| crystal | space group | case | method | theoretical smallest direct gap [eV] | measured |
|---|---|---|---|---|---|
| GeSc2Te4 | I-4m2 | - | HSE03 | 0.694 | - |
| (110) ordered Sn0.25Si0.25Ge0.5 surface | I-42d | 6.3 Å film, hydrogen-capped | HSE06@PBE | 2.030 | - |
| ZrTiO4 | Pmma | (100) surface, 9.7 Å film | LDA | 2.569 | bulk ZrTiO4 (alloy, Pbcn): band gap 3.65 eV (diffuse reflectance at room temperature) |
| hafnium silicate | Cmmm | - | LDA | 1.540 | - |
| In3GaTe2Se2 | Cm | sheet, 2 layers | PBE+D3(BJ) | 0.838 | - |
| GeSiO4 | P21 | (001) surface, 14.1 Å film | PBE0@PBE | 5.634 | - |
| MgZnSe2 | P3m1 | (11-20) surface, 6.1 Å film | AM05 | 2.693 | - |
| (110) zinc-blende tin carbide surface | F-43m | 7.2 Å film, hydrogen-capped | WC | 2.219 | - |